Compound	Space group	System	Functional	Remark	Result	measured
Co2PtNiSi4	Amm2	-	PET-OMat-S (machine-learned potential)	-	Hill-averaged shear modulus GH 71.51 GPa; VRH Young's modulus 190.5 GPa; νH 0.332; longitudinal wave speed cL in a polycrystal 5.892 km s⁻¹; shear sound speed (polycrystalline) 2.955 km s⁻¹; Debye characteristic temperature from elastic data 427.9 K	-
C3HClTe3	P21/c	at 6 GPa	HSE06+D3(BJ)	doubtful: the cell isn't fully relaxed	theoretical VBM–CBM gap 0.84 eV	-
SSe2Te5Zn8	Pmm2	-	Stillinger-Weber (force field)	-	volume 25.9 Å³ per atom	-
epsilon1-Cu3Ge	Pmmn	+0.8% uniaxial strain along [010]	PBEsol	-	N(E) within ~0.2 eV of EF 0.273 states/eV per atom; strain energy Es 0.129 meV/atom; axial stress under uniaxial loading (tensile positive) 0.783 GPa	-
CuHgInTe3	Cm	-	PBEsol	without LO-TO splitting	maximum zone-center phonon frequency (no LO-TO splitting) 183 cm⁻¹	-
HfPtTe6Zr	Cm	-	r²SCAN	doubtful: it includes the strain energy of another functional's geometry	formation energy -0.77 eV per atom	-
BaGa4O7	Pmn21	-	r²SCAN	-	volume 14.3 Å³ per atom	-
Al3Pd2Y	P6/mmm	-	PBEsol+D3(BJ)-ATM	without LO-TO splitting	maximum zone-center phonon frequency (no LO-TO splitting) 484 cm⁻¹	-
ZrB12	Fm-3m	-	PBEsol	doubtful	average nearest-neighbor distance 1.758 Å; lattice parameter a 7.364 Å; ⟨d⟩ from the Zr site to its 24 NNs 2.735 Å	a = 7.408 Å (cubic)
FHg	I4/mmm	-	HSE06+D3	doubtful: two programs disagree under rev-vdW-DF2	theoretical VBM–CBM gap 2.51 eV	-
C2Cl4N3P	Cmcm	-	r2SCAN+D3(BJ)	-	hole effective mass mh* harmonically averaged over directions 1.808 m₀	-
ferberite (FeO4W)	P2/c	+0.75% biaxial strain in the (001) plane	optB88-vdW	-	N(E) within ~0.4 eV of EF 0.502 states/eV per atom; spin polarization near EF -99.76 %; highest spin magnetic moment among all atomic sites 3.566 Bohr magnetons; strain energy Es 0.944 meV/atom; average in-plane stress (tensile positive) 2.061 GPa	unstrained FeO4W (P2/c): ordered moment 4.75 μB (for Fe, 30 K, neutron powder diffraction)
Cd2MgO5Zn2	P1	-2% biaxial strain in the (001) plane	GAM	-	theoretical VBM–CBM gap 0.82 eV	-
Cu3TiZr2	P4/mmm	-	SevenNet-l3i5 (machine-learned potential)	-	softest optical mode frequency at q = 0 (negative if unstable) 83.25 cm⁻¹	-
BaCaBiBr	R-3m	-1.5% uniaxial strain along [1-100]	LDA (VWN)	-	hole effective mass mh* harmonically averaged over directions 1.273 m₀	-
IrMoO6Ru	P-3m1	-	PBEsol	-	magnetization M 0.21 μ_B/atom	-
F5SrY	C2/c	-	PET-MAD-S 1.6 (machine-learned potential)	-	Hill-averaged shear modulus GH 31.19 GPa; VRH Young's modulus 83.06 GPa; νH 0.332; longitudinal wave speed cL in a polycrystal 5.116 km s⁻¹; shear sound speed (polycrystalline) 2.567 km s⁻¹; Debye characteristic temperature from elastic data 359.0 K	-
InSbTe2	C2/m	-	HSE06	-	volume 37.5 Å³ per atom	-
AsBeCaH	P3m1	-	HSE06	-	crystallographic density Dx 3.568 g/cc; average nearest-neighbor distance 1.875 Å; lattice parameter a 3.868 Å; c lattice constant 4.491 Å; ⟨d⟩ from the As site to its 3 NNs 2.290 Å	-
As2Ca4CdMgP2	Cm	-	PET-MAD-S 1.6 (machine-learned potential)	-	volume 24.5 Å³ per atom	-
ordered Mg0.4Zn0.6O	Imm2	-	PBEsol	-	theoretical VBM–CBM gap 1.53 eV	Mg0.4Zn0.6O (alloy, wurtzite, P63mc): optical gap 4.35 eV (film, 298 K, approximate, excitonic absorption edge, barrier layers, optical transmittance)
BaBiCuSeTe2	Cmc21	-	r²SCAN	-	CBM effective mass 0.20 m₀	-
CoLa2O12Sr2W2	R-3m	-	SOGGA	-	N(E) within ~0.4 eV of EF 0.186 states/eV per atom; spin polarization near EF -95.04 %; highest spin magnetic moment among all atomic sites 2.544 Bohr magnetons	-
PdSi4Ti2Zr	Pm	+0.8% biaxial strain in the (010) plane	r²SCAN	-	longest Ti bond length in the first coordination shell 3.039 Å; out-of-plane strain normal to (010) -0.675 %	-